DFT results

MnAlB (C2/m, no. 12) / PET-OMat-S (machine-learned potential) / B_0 156 GPa
Ir3Ge (I4/mcm, no. 140) / r2SCAN-L / density of states within about 0.4 eV of the Fermi energy 0.633 states/eV per atom
HfPo (P6_3/mmc, no. 194) / DFT-r2SCAN (remark: doubtful) / Fermi-surface average of v_F 3.905 10⁵ m/s
Mo4S2SeTe5 (P3m1, no. 156), As_S defect (site 2 of 2), 1 in 6 / rev-vdW-DF2 / energy of substitution 1.32 eV
Hf2Ta2WC5 (R-3m, no. 166), vanadium incorporated on the tungsten sublattice, 1 in 4 / SevenNet-l3i5 (machine-learned potential) / energy of substitution -1.55 eV
W2MoGe2Si4 (110) surface (I4mm, no. 107), 9.1 Å film / DFT-HSE06 (remark: doubtful: it includes the strain energy of another functional's geometry) / surface formation energy 2.37 J/m2
CuB2C8N8 (C2/m) / HSE06+D3 / net spin moment 0.05 μB/atom
BaAg2ZnF8 (P-1, no. 2), neutral v_Ag defect, 36-atom cell / optB88-vdW / density of states within about 0.4 eV of the Fermi energy 0.343 states/eV per atom
Zr2NiS4 (Cm, no. 8), neutral Zr_Ni defect, 35-atom cell / r2SCAN+rVV10 / calculated E_gap (HOMO-LUMO) 0.028 eV
GaS2 (P-1, no. 2), isolated sheet, 1 layer / r2SCAN+D3(BJ) / cleavage energy 0.28 J/m2
AlInB4SbAs5 (Cm, no. 8) / DFT-PBEsol / mean nearest-neighbour (NN) distance of aluminum for a coordination number of 4 2.492 Å / mean nearest-neighbour (NN) distance of indium for a coordination number of 4 2.574 Å
Mg7Pd2Ag (P3m1, no. 156) / DFT-PBEsol / density of states within about 0.2 eV of the Fermi energy 0.411 states/eV per atom
InTe-I, Ca_In defect (10-fold site), 1 in 16 / DFT-HSE06 (remark: doubtful) / calculated maximum gap around the Fermi energy 0.394 eV / calculated E_gap (HOMO-LUMO) 0.000 eV [experimental value: undoped InTe (I4/mcm): band gap = 0.22 eV (polycrystal, optical absorption)]
Pt7Ni2 (P-31m, no. 162), Fe_Ni defect, 1 in 6 / DFT-PBEsol / density of states within about 0.4 eV of the Fermi energy 1.313 states/eV per atom / spin polarization P close to the Fermi level -26.13 % / total spin magnetic moment of the cell 12 μB / largest local magnetic moment (spin contribution) 3.276 μB
tetragonal rutile VO2, Cd_V defect, 1 in 8 / DFT-r2SCAN / lattice parameter along the a axis 4.639 Å / cell length c 2.945 Å / average distance from the impurity site to the 6 nearest atoms 2.193 Å / relative change in volume per atom 8.386 %
Ca4RhPd3 (P4/mmm), neutral Rh-on-Pd antisite (site 2 of 3), 32-atom cell, from the pure elements / DFT (LDA) (remark: doubtful: it includes the strain energy of another functional's geometry) / formation enthalpy 0.89 eV